B₄TaY (P6/mmm, No. 191) | HSE | D(E) averaged from about 0.2 eV below to about 0.2 eV above E_F 0.125 states/eV per atom
yttrium nickel borocarbide (I4/mmm, No. 139), biaxially strained by -2.4% in the (100) plane | r²SCAN | D(E) averaged from about 0.2 eV below to about 0.2 eV above E_F 0.433 states/eV per atom | direction-averaged Drude plasma frequency 4.686 eV | ⟨ρλ⟩ (orientational average) 10.69 10⁻¹⁶ Ω m² | energy difference ΔE with respect to the unstrained lattice 11.33 meV/atom | average in-plane stress (tensile positive) -7.754 GPa [observed: unstrained YNi2B2C (I4/mmm): plasma energy 4.25 eV (by reflectance and electron energy loss)]